monoclinic GaAlHgSe2 (space group #12)
functional: DFT-PBEsol
m_h* (harmonic average over directions): 0.321 m0
largest normal-mode wavenumber at the simulation cell's Brillouin-zone center: 394.7 cm⁻¹
mixing enthalpy with respect to C2/m HgGa2Se2 and C2/m HgAl2Se2: -12.66 meV/atom

MgZnSi2Sb3P (space group P1)
functional: DFT (r2SCAN)
electron effective mass m*: 0.18 m0

cubic AlScF6 (space group #225)
functional: DD-RSH-CAM
computed E_g: 14.75 eV

rhombohedral CdBeMg2S4 (space group #160)
functional: DFT (r2SCAN)
formation energy from the elements: -1.26 eV/atom

cubic InCdRhIr (space group #216)
functional: LDA+SOC
cell volume per atom: 15.7 Å^3/atom

tetragonal Sr2FrF5 (space group #139)
functional: r2SCAN+SOC
formation energy from the elements: -3.72 eV/atom

trigonal Zr3SSe5 (space group #156), +2% biaxial strain in the (0001) plane
functional: HSE06+D3(BJ)
computed E_g: 0.77 eV

rhombohedral Zn2Pb3Se2Te3 (space group #160)
functional: DFT (r2SCAN)
cell volume per atom: 35.2 Å^3/atom

tetragonal HfAsSb (space group #129)
functional: TM
computed E_g: 0.00 eV

orthorhombic Ga4InSb5 (space group #44)
functional: hybrid DFT (HSE06)
computed E_g: 0.56 eV

orthorhombic AlCu4Ti (space group #65)
functional: DFT-PBEsol
D(E) averaged from about 0.2 eV below to about 0.2 eV above E_F: 0.302 states/eV per atom
Hill-averaged shear modulus G_H: 59.70 GPa
isotropic Young's modulus in the Voigt–Reuss–Hill (VRH) scheme: 158.8 GPa
Voigt-Reuss-Hill Poisson ratio ν_VRH: 0.330
longitudinal wave velocity of the polycrystalline aggregate: 5.686 km s⁻¹
polycrystalline transverse sound velocity: 2.864 km s⁻¹

GeO2 (space group I41/amd)
functional: PET-OMat-S (machine-learned potential)
remark: without LO-TO splitting
highest optical phonon frequency at Γ: 770 cm⁻¹
experiment: GeO2 (rutile, P42/mnm): highest zone-centre phonon = 870 cm⁻¹ (single crystal, B2g, Raman)

trigonal Sn2Cd2LaBa (space group #164)
functional: DFT (r2SCAN)
remark: doubtful: it relaxed to a cell whose proportions differ from the given one's by over 8%
ρ × λ parallel to the c axis: 172.2 10⁻¹⁶ Ω m²

BaMg2InGa (space group I4mm)
functional: DFT-PBEsol
formation energy from the elements: -0.34 eV/atom

Cs2NaAsBr2Cl4 (space group I4/mmm)
functional: DFT (r2SCAN)
remark: without LO-TO splitting
highest optical phonon frequency at Γ: 255 cm⁻¹

hexagonal AlRbSi (space group #187)
functional: DFT (r2SCAN)
remark: without LO-TO splitting
highest optical phonon frequency at Γ: 440 cm⁻¹

tetragonal ZnNiZrSc (space group #99)
functional: PET-OMat-S (machine-learned potential)
largest normal-mode wavenumber at the simulation cell's Brillouin-zone center: 245.5 cm⁻¹

Heusler MgInPd2
functional: rev-vdW-DF2
D(E) averaged from about 0.2 eV below to about 0.2 eV above E_F: 0.388 states/eV per atom
Fermi velocity averaged over the Fermi surface: 9.436 10⁵ m/s

monoclinic CdBeSe2 (space group #8), at 1 GPa
functional: AK13
relative permittivity ε_r (electronic contribution, averaged over directions): 5.524
long-wavelength index of refraction (isotropic average): 2.350

rhombohedral Pb4SSe2Te (space group #160), +1.5% biaxial strain in the (11-20) plane
functional: hybrid DFT (HSE06)
cell volume per atom: 30.5 Å^3/atom

cubic AgInLa4S8 (space group #216)
functional: hybrid DFT (HSE06)
cell volume per atom: 28.8 Å^3/atom

LaPd2In (space group R-3m)
functional: PET-OMAD-S (machine-learned potential)
B_0: 72 GPa

CaAu2Si2 (space group I4/mmm)
functional: hybrid DFT (HSE06)
cell volume per atom: 18.9 Å^3/atom
experiment: volume = 18.70 Å³/atom (diffraction)

tetragonal SnNi3 (space group #139)
functional: DFT (r2SCAN)
D(E) averaged from about 0.2 eV below to about 0.2 eV above E_F: 0.614 states/eV per atom
Fermi velocity averaged over the Fermi surface: 4.133 10⁵ m/s

Rh2ZnSi2 (space group P4/mbm)
functional: SevenNet-0 (machine-learned potential)
formation energy from the elements: -0.58 eV/atom

monoclinic SnCdCu2S2Se2 (space group #5)
functional: SOGGA
wavenumber of the lowest-lying optical phonon at the Brillouin zone centre (negative if imaginary): 48.19 cm⁻¹

trigonal Hf3S2Se3Te (space group #156)
functional: DFT (r2SCAN)
computed E_g: 0.00 eV

orthorhombic SnPb4Te5 (space group #71)
functional: DFT-PBEsol
remark: doubtful
m_h* (harmonic average over directions): 0.077 m0

ScRh2NiB (space group P4/mmm), +3% biaxial strain in the (110) plane
functional: MACE-MPA-0 (machine-learned potential)
total energy per atom referenced to zero strain: 18.37 meV/atom
average in-plane normal stress (+ tensile, − compressive): 7.222 GPa

TaNb2W2Ti (space group Cmmm)
functional: hybrid DFT (HSE06)
cell volume per atom: 17.0 Å^3/atom

tetragonal Ga3AsBi2 (space group #119), on the lattice of Ga3AsSb2
functional: BEEF-vdW
computed E_g: 0.00 eV

orthorhombic Pd2Ti2La (space group #69)
functional: DFT (r2SCAN)
a: 6.276 Å
b-axis length: 6.272 Å
cell parameter along the c axis: 10.58 Å
volumetric mass density: 7.138 g/cm3
average nearest-neighbour interatomic distance: 2.736 Å
mean nearest-neighbour (NN) distance of palladium for a coordination number of 5: 2.595 Å